According to PBEsol, Na4HgP2 (R-3m) (-0.75% uniaxial strain along [0001]) has an average volume per atom of 25.7 Å^3/atom. As measured, unstrained Na4HgP2 (R-3m) has a volume of 26.32 Å³/atom (diffraction).
According to r²SCAN, MgNi5Sn (P4/mmm) has an average volume per atom of 13.3 Å^3/atom.
According to MS-PBEl, MgHgSn<sub>2</sub>P<sub>4</sub> (I-4) has an average volume per atom of 25.6 Å^3/atom.
According to r²SCAN, Cu<sub>5</sub>AuSn<sub>2</sub> (Amm2) ((001) in-plane biaxial strain of -2.25%) has an average volume per atom of 14.9 Å^3/atom.
At the PBEsol level, PbHg3Te4 (Pm) shows an average volume per atom of 37.4 Å^3/atom.
According to PBEsol, Ba<sub>2</sub>MnB<sub>2</sub>O<sub>6</sub> (C2/m) (spins antiparallel between neighbouring (010) planes) has an average volume per atom of 12.7 Å^3/atom.
At the r²SCAN level, Mg<sub>2</sub>SiGeP<sub>2</sub>As<sub>2</sub> (C2) (C2 atomic arrangement with 50% mixed pairs) shows an average volume per atom of 22.6 Å^3/atom.
According to r²SCAN, HfTiSi<sub>4</sub> (F222) ((001) in-plane biaxial strain of -2.4%) has an average volume per atom of 14.4 Å^3/atom.